PbO2 (P2/m) by a learned potential, at 300 K with vibrations, on a structure that the potential relaxed and DFT didn't → volume at 300 K with vibrations by a learned potential 15.34 Å³ per atom [experiment: PbO2 (P42/mnm): volume 13.88 Å³/atom (diffraction)]
GdSc15O24 (R-3) by a learned potential, at 300 K with vibrations, on a structure that the potential relaxed and DFT didn't → volume at 300 K with vibrations by a learned potential 12.14 Å³ per atom